Computed values

La₈Co₄O₁₇ (space group C2, No. 5) by r2SCAN => largest single-site spin moment (m_max) 2.490 Bohr magnetons
lacunar spinel Mo₄AlS₈ (space group F4̄3m, No. 216) by PBE => largest single-site spin moment (m_max) 0.097 Bohr magnetons
TbO₂ (space group Fm3̄m, No. 225), on the lattice of PrO2 by LAK => largest single-site spin moment (m_max) 6.083 Bohr magnetons
MgFeClBr3, sheet, +1% uniaxial strain in its plane, at right angles to a shortest lattice vector by HSEsol => largest single-site spin moment (m_max) 3.617 Bohr magnetons
HfNb₂TiO₈ (space group Cmm2, No. 35) by PBE => largest single-site spin moment (m_max) 0.479 Bohr magnetons
Sc2Ni5B4 (space group Pbam) by PBE => largest single-site spin moment (m_max) 0.000 Bohr magnetons
CsRbMnF₆ (space group F4̄3m, No. 216) by PBE0 => largest single-site spin moment (m_max) 2.884 Bohr magnetons
NbTi3O8 (space group C2/m), +2.4% uniaxial strain along [100] by revTPSS => largest single-site spin moment (m_max) 0.199 Bohr magnetons
Li₂Co₂O₃ (space group P4₃2₁2, No. 96) by r2SCAN => largest single-site spin moment (m_max) 2.480 Bohr magnetons
NaYFe₆O₈ (space group R3̄, No. 148) by r2SCAN => largest single-site spin moment (m_max) 3.610 Bohr magnetons
Mn₂InAsO₆ (space group Cmcm, No. 63) by r2SCAN => largest single-site spin moment (m_max) 4.510 Bohr magnetons
hexagonal perovskite NaBa₃Ru₂O₉ by WC (remark: not the ground state) => largest single-site spin moment (m_max) 0.001 Bohr magnetons
cubic NiO, +1.5% biaxial strain in the (001) plane by HSE06 (remark: not the ground state) => largest single-site spin moment (m_max) 1.738 Bohr magnetons; vs lab value: unstrained NiO (Fm-3m): ordered moment 1.81 μB (single crystal, for Ni, spin moment gS, neutron diffraction)
Fe5CuO8 (space group R-3m) by PBE (remark: not the ground state) => largest single-site spin moment (m_max) 3.676 Bohr magnetons
MnGeS₂ (space group C2/m, No. 12) by PBE => largest single-site spin moment (m_max) 4.197 Bohr magnetons
La₂FeAlO₆ (space group P4/mmm, No. 123) by r2SCAN (remark: doubtful) => largest single-site spin moment (m_max) 3.716 Bohr magnetons
MnBr₂ (space group C2/m, No. 12), on the lattice of MnCl2 by HSEsol => largest single-site spin moment (m_max) 4.503 Bohr magnetons; vs lab value: unstrained MnBr2 (trigonal, P-3m1): ordered moment 5 μB (for Mn, 1.35 K)
ScAu₂FeO₄ (space group C2/m, No. 12), -0.5% biaxial strain in the (001) plane by r2SCAN => largest single-site spin moment (m_max) 4.052 Bohr magnetons, total energy per atom referenced to zero strain 0.580 meV atom⁻¹, half-trace of the in-plane stress tensor (compression negative) -1.174 GPa
Na2Mn3Ge5O14 (space group P-1) by PBE+U => largest single-site spin moment (m_max) 4.600 Bohr magnetons
Lu₄NiGa₁₂ (space group Im3̄m, No. 229) by PBE => largest single-site spin moment (m_max) 0.000 Bohr magnetons
Lu₂FeO₄ (space group Cmce, No. 64) by PBE+U => largest single-site spin moment (m_max) 3.690 Bohr magnetons
W₂MnAlO₈ (space group Pc, No. 7) by r2SCAN => largest single-site spin moment (m_max) 4.420 Bohr magnetons
Eu2SrCo6P6 (space group Immm) by PBE+U => largest single-site spin moment (m_max) 6.720 Bohr magnetons
CuGaF₄ (space group R3̄m, No. 166) by PBE => largest single-site spin moment (m_max) 0.083 Bohr magnetons
CdMnCl₄, sheet by r2SCAN => largest single-site spin moment (m_max) 4.523 Bohr magnetons
Sr₄VOsO₈ (space group Cmmm, No. 65) by r2SCAN => largest single-site spin moment (m_max) 1.170 Bohr magnetons
RbVGe₃O₈ (space group Cm, No. 8) by PBE+U => largest single-site spin moment (m_max) 1.850 Bohr magnetons
Li5Co2Fe5O12 (space group C2) by PBE+U => largest single-site spin moment (m_max) 4.300 Bohr magnetons
VMn2AlO6 (space group R3) by PBE (remark: not the ground state) => largest single-site spin moment (m_max) 3.701 Bohr magnetons
AgCuVF₆ (space group P4₂nm, No. 102) by r2SCAN => largest single-site spin moment (m_max) 1.730 Bohr magnetons
LaBi₂FeO₆ (space group R3, No. 146) by PBE => largest single-site spin moment (m_max) 3.937 Bohr magnetons
BaMn₂Bi₂ (space group I4/mmm, No. 139), +2.4% biaxial strain in the (100) plane by PBE => largest single-site spin moment (m_max) 3.787 Bohr magnetons; vs lab value: unstrained BaMn2Bi2 (ThCr2Si2-type, I4/mmm): ordered moment 3.83 μB (single crystal, for Mn, 4 K, single-crystal neutron diffraction)